Experimentally, Li (Im-3m) has a volume of 21.61 Å³/atom (293 K, diffraction). At the r2SCAN level, bcc Li shows a volume per atom of 21 Å³ per atom.